First-principles data

Al3BAs4 (Cm, #8)
functional: r2SCANh
computed minimum direct energy gap: 1.696 eV

Sc2Ta2BC2 (P1, #1)
functional: HSE
electronic density of states near the Fermi level (within about 0.4 eV): 0.258 states/eV per atom

Al5Sb3Se3 (Pmm2, #25), +1.6% uniaxial strain along [010]
functional: HLE17
directionally averaged hole effective mass (harmonic mean): 0.327 m_0

Ga2AlAs2Sb (P3m1, #156)
functional: PET-OMAD-S (machine-learned potential)
wavenumber of the lowest-lying optical phonon at the Brillouin zone centre (negative if imaginary): 31.93 cm^-1

Au3AgSn3 (Cm, #8), +1% biaxial strain in the (100) plane
functional: r²SCAN
cell volume per atom: 22.3 Å^3/atom

Co5Pd (P-3m1, #164)
functional: HSE
computed VBM–CBM gap: 0.00 eV

PdNiGe2 (P21/m, #11)
functional: rSCAN
computed VBM–CBM gap: 0.00 eV

TaSi6CGe6 (Cm)
functional: r²SCAN
electronic density of states near the Fermi level (within about 0.4 eV): 0.288 states/eV per atom

W3TiC2Ge2 (P3m1, #156)
functional: r2SCAN+SOC
cell volume per atom: 13.3 Å^3/atom

rock salt RbCl
functional: r²SCAN
cell volume per atom: 36.2 Å^3/atom
experimental value: volume 35.60 Å³/atom (diffraction)

ordered Ge0.875Si0.125 (P-4m2, #115), +1% uniaxial strain along [100]
functional: r²SCAN
remark: without LO-TO splitting
highest Γ-point phonon frequency: 397 cm^-1

CuS2O7 (P-1, #2), at 3 GPa
functional: GGA-PBEsol
remark: doubtful: the gap is so narrow that the bands may be inverted
conduction-band effective mass: 3.16 m_0

In2AlPAs2 (Imm2, #44)
functional: GGA-PBEsol
remark: without LO-TO splitting
highest Γ-point phonon frequency: 383 cm^-1

TiAl5TaRe2 (Cm, #8)
functional: r²SCAN
density ρ: 8.947 g/cm³
avg. NN distance rNN: 2.650 Å
cell parameter a: 9.650 Å
unit-cell edge length b: 3.264 Å
c-axis length: 9.133 Å
interaxial angle β in the conventional cell: 108.2 °

Fe3Ir3Co8 (Cmmm, #65), +1.5% uniaxial strain along [010]
functional: MACE-MPA-0 (machine-learned potential)
cell volume per atom: 12.1 Å^3/atom

Sr3V2O8 (R-3m)
functional: r²SCAN
remark: doubtful
directionally averaged hole effective mass (harmonic mean): 2.173 m_0